Computed values

formula & symmetry & case & theory & cell volume per atom [A^3/atom] & experimental value \\
\hline
Cd1 Mn1 Se2 & Pm, monoclinic & (100) biaxial strain, ε = +2% & PBEsol & 26.2 & - \\
Ge2 Nb1 Si6 Ti2 Zr1 & C222, orthorhombic & - & PET-OMat-S (machine-learned potential) & 15.5 & - \\
Ga5InN6 & P4/mmm & - & r2SCAN & 10.1 & - \\
Ni1 Sb1 Yb1 & F$\bar{4}$3m, cubic & (001) biaxial strain, ε = +1.2% & SevenNet-l3i5 (machine-learned potential) & 22.0 & unstrained Ni1 Sb1 Yb1 (F-43m): volume = 20.23 Å³/atom (diffraction) \\